Calculated properties

Task: estimate the PBEsol result for GeSi2 [C2/m] (+2.4% uniaxial strain along [100]).
Answer: lowest zone-center optical phonon frequency (negative if imaginary) 98.66 1/cm

Task: estimate the PBE result for Fe3Si [Pm-3m].
Answer: net magnetization 1.6 μB per atom
When Fe3Si (D0_3, Fm-3m) is measured, the saturation moment per atom is 1.15 μB (polycrystal, 300 K, MPMS magnetometry).

Task: estimate the PBE result for Sn4GePb3 [Pm].
Answer: crystallographic density D_x 6.454 g cm⁻³, average nearest-neighbor distance ⟨d_NN⟩ 2.848 Å, cell parameter a 8.203 Å, lattice constant b 4.702 Å, unit cell dimension c 8.267 Å and β (conventional cell) 109.4 deg

Task: estimate the MACE-MPA-0 (machine-learned potential) result for ordered TaAs₀.₅P₀.₅ [Imm2, No. 44] ((001) biaxial strain, ε = -3%).
Answer: atomic volume 16 Å^3/atom

Q: What does PBE0@PBE give for GeZrO₄ [Cmmm, No. 65] (-1% [010] uniaxial strain)?
A: The calculated band gap E_g is 4.0 eV.

Task: estimate the PET-MAD-S 1.6+D3(BJ) (machine-learned potential) result for stannite CuZn₂InSe₄ (P = 0.5 GPa).
Answer: atomic volume 23 Å^3/atom

Q: What does PBE give for Ta₅TiN₃ [Cm, No. 8]?
A: The E_f is -1.0 eV per atom.

Task: estimate the PBE+U result for CuMnF₅ [P2₁/c, No. 14].
Answer: net magnetization 0.0 μB per atom

Task: estimate the r2SCAN result for wurtzite ZnTe [P63mc].
Answer: calculated band gap E_g 1.8 eV
Measurements on ZnTe (P63mc) find a band gap of 2.3 eV (nanostructure, micro-photoluminescence of single nanowires at room temperature).

Task: estimate the PBEsol result for ordered HgS₀.₈Se₀.₂ [I-4m2, No. 119].
Answer: bulk modulus 58 GPa

Q: What does PBEsol give for SnZn₃Zr₄O₁₂ [Im-3, No. 204]?
A: The crystallographic density D_x is 6.020 g cm⁻³, the average nearest-neighbor distance ⟨d_NN⟩ is 2.081 Å, the cell parameter a is 7.835 Å and the average nearest-neighbor distance at the 6-coordinate Zr site is 2.096 Å.

Task: estimate the LDA result for ZrWGe [P3m1, No. 156].
Answer: electronic DOS in a window of about ±0.2 eV centered on the Fermi energy 0.546 states/eV per atom and average Fermi velocity 3.674 10⁵ m/s

Task: estimate the PBEsol result for AlTaO₄ [I4₁/amd, No. 141].
Answer: atomic volume 11 Å^3/atom
In experiments on AlTaO4 (C2/m), the volume is 11.73 Å³/atom (diffraction).

Q: What does LAK give for cubic TiO₂ [Fm-3m, No. 225]?
A: The E_f is -3.1 eV per atom.
As measured, TiO2 (phase not stated) has a formation enthalpy of -944.7 kJ/mol (298 K).

Q: What does LDA give for zinc-blende ZnSe [F-43m, No. 216]?
A: The atomic volume is 22 Å^3/atom.
As measured, it has a volume of 22.55 Å³/atom (diffraction).

Q: What does PBE+U give for K₂Na₄Ni₂O₅ [P4₂/mnm, No. 136]?
A: The cell parameter a is 6.328 Å and the unit cell dimension c is 10.52 Å.